At the PET-MAD-S 1.6 (machine-learned potential) level, MgYAu$_{2}$Zn$_{2}$(11$\bar{2}$0) [P$\bar{3}$m1] (8.9 Å thin film) shows a surface energy of 1.28 J/m². According to SevenNet-l3i5 (machine-learned potential), Cs$_{2}$CaClI$_{3}$(010) [Immm] (9.1 Å thin film) has a surface energy of 0.09 J/m². According to r²SCAN, a La-for-Hf substitution in Hf$_{2}$TiSe$_{4}$Te$_{2}$ [C2/m] (1 in every 6 substituted) (remark: doubtful: it includes the strain energy of another functional's geometry) has a substitution energy of -0.07 eV. In experiments on undoped MgCu2SiS4 (Pmn21), the optical gap is 3.2 eV (at an unstated temperature, by diffuse reflectance). According to HSE, a Ni-for-Mg substitution in wurtzite-stannite MgCu$_{2}$SiS$_{4}$ (1 in every 4 substituted) (remark: doubtful) has a calculated widest gap near the Fermi level of 1.513 eV. At the r²SCAN level, Mn$_{2}$B [Fddd] shows a density of states within about 0.4 eV of the Fermi level of 0.927 states/eV per atom. According to r²SCAN, Y$_{2}$CuGa(110) [Fm$\bar{3}$m] (12.3 Å thin film) has a work function of 3.55 eV. At the MS0 level, N substituting for C (next to 3 Hf and 3 W) in HfWNbC3 [P3m1] (16.7% N) shows a density of states within about 0.4 eV of the Fermi level of 0.319 states/eV per atom. According to GGA-PBEsol, LaIrSbO$_{6}$ [P312] (remark: without LO-TO splitting) has a top optical phonon of 670 cm⁻¹. According to HSE, Li$_{2}$TiTeO$_{6}$ [R3] has an energy of formation of -2.10 eV per atom. At the r²SCAN level, TiNb$_{2}$Mo$_{6}$(010) [P$\bar{1}$] (13.3 Å thin film) shows a mean distance to the nearest neighbour of 2.650 Å, a distance between the film's outermost nuclei of 11.24 Å and a shortest distance between two atoms of 2.576 Å. At the GGA-PBEsol level, Ta$_{8}$CrCo$_{15}$ [R$\bar{3}$m] shows a lattice constant a of 9.437 Å and a lattice constant c of 11.46 Å. According to GGA-PBEsol, Ru$_{4}$AlGe$_{5}$ [Amm2] has a net moment of 0.08 μB per atom.